Crystal, Symmetry, Method, Remark, Result, experiment
FeGeTa, #62, r2SCAN meta-GGA, -, maximum local moment m_max 2.51 μ_B; magnetic polarization J 0.00 T; Fermi-level spin polarization magnitude 0.00 %; FM stabilisation energy against the most favourable competing order -44 meV per magnetic atom, -
As₈Bi₇NbS₂₄, #1, r²SCAN+rVV10, -, maximum local moment m_max 1.01 μ_B; magnetic polarization J 0.00 T; FM stabilisation energy against the most favourable competing order -6 meV per magnetic atom, -
Ag8Al7WO16, P-3m1, r2SCAN meta-GGA, the magnetic order is undecided, maximum local moment m_max 1.10 μ_B; magnetic polarization J 0.08 T; Fermi-level spin polarization magnitude 65 %; FM stabilisation energy against the most favourable competing order -7 meV per magnetic atom, -
O₁₆RuZn₇, #1, r2SCAN meta-GGA, -, maximum local moment m_max 0.73 μ_B; magnetic polarization J 0.10 T, -
Fe₅Mo₅NaO₃₀Sr₉, #82, r²SCAN+U, -, maximum local moment m_max 3.92 μ_B; magnetic polarization J 0.40 T; Fermi-level spin polarization magnitude 100 %; FM stabilisation energy against the most favourable competing order -69 meV per magnetic atom, -
CoAs2O6, P-31m, r²SCANh, -, maximum local moment m_max 2.67 μ_B; magnetic polarization J 0.00 T; FM stabilisation energy against the most favourable competing order -8 meV per magnetic atom, "ordered moment 2.66 μB (for Co, low-temperature neutron powder diffraction)"
Mn3SiC, Cmcm, r2SCAN meta-GGA, -, maximum local moment m_max 2.42 μ_B; magnetic polarization J 1.58 T; Fermi-level spin polarization magnitude 37 %; FM stabilisation energy against the most favourable competing order 55 meV per magnetic atom, -
Cu₂EuGe₂Li, #164, r2SCAN meta-GGA, -, maximum local moment m_max 6.74 μ_B; magnetic polarization J 0.00 T; Fermi-level spin polarization magnitude 0.00 %; FM stabilisation energy against the most favourable competing order -11 meV per magnetic atom, -
GdBrF2, R-3m, r2SCAN meta-GGA, the magnetic order is undecided, maximum local moment m_max 6.88 μ_B; magnetic polarization J 1.09 T; FM stabilisation energy against the most favourable competing order 0.0 meV per magnetic atom, -
Fe2GeO5, P-1, r²SCANh, -, maximum local moment m_max 4.00 μ_B; magnetic polarization J 0.00 T; FM stabilisation energy against the most favourable competing order -45 meV per magnetic atom, -
Ca₈Co₇CuLa₈Nb₈O₄₈, #1, r²SCAN+U, -, maximum local moment m_max 2.61 μ_B; magnetic polarization J 0.02 T; FM stabilisation energy against the most favourable competing order -7 meV per magnetic atom, -
Ag8Hg3MnGe4O16, Imm2, r2SCAN meta-GGA, the magnetic order is undecided, maximum local moment m_max 3.21 μ_B; magnetic polarization J 0.10 T; Fermi-level spin polarization magnitude 13 %; FM stabilisation energy against the most favourable competing order 1 meV per magnetic atom, -